DFT results

tetragonal ZnCuAgSiTe$_{4}$ (space group I$\bar{4}$) / r²SCAN with spin-orbit coupling / overall uniaxial spin fraction at the valence band maximum in r²SCAN: 50 % / CBM spin splitting (r2SCAN): 4 meV / linear spin-splitting coefficient at the conduction band minimum (r2SCAN): 0.22 eV Å / proportion of Rashba-type spin texture at the CB edge calculated with r²SCAN: 73 % / fraction of the CBM spin texture along a single axis (r2SCAN): 69 % / r2SCAN overall share of conduction-band-edge spins along a single axis: 43 %
tetragonal Bi$_{3}$Ba$_{5}$O (space group I4/mcm) / DFT-r2SCAN / bulk modulus B: 27 GPa
monoclinic Ru$_{16}$AlCa$_{7}$O$_{48}$ (space group Cm) / DFT-r2SCAN / average volume per atom: 12.3 A^3/atom
Zr3Ge2 (space group P4/mbm), (201) surface / DFT-r2SCAN / surface energy γ: 1.84 J m⁻²
rhombohedral Bi$_{3}$Te$_{4}$ (space group R$\bar{3}$m) / r²SCAN+D4 / average volume per atom: 34.8 A^3/atom
orthorhombic AlMgCsF$_{6}$ (space group Imma) / r²SCAN+rVV10 / theoretical density: 3.96 g cm⁻³ / energy relative to competing phases: -43 meV atom⁻¹ / cohesive energy: 5.10 eV/atom
cubic Mn$_{7}$CdO$_{12}$ (space group Im$\bar{3}$) / DFT-r2SCAN / maximum atomic magnetic moment μ$_{max}$: 3.36 Bohr magnetons / magnitude of the spin polarization at the Fermi level: 100 %
ZnMn2O4 (space group I41/amd) / DFT-HSE06 / average volume per atom: 10.8 A^3/atom; vs experiment: volume 10.80 Å³/atom (diffraction)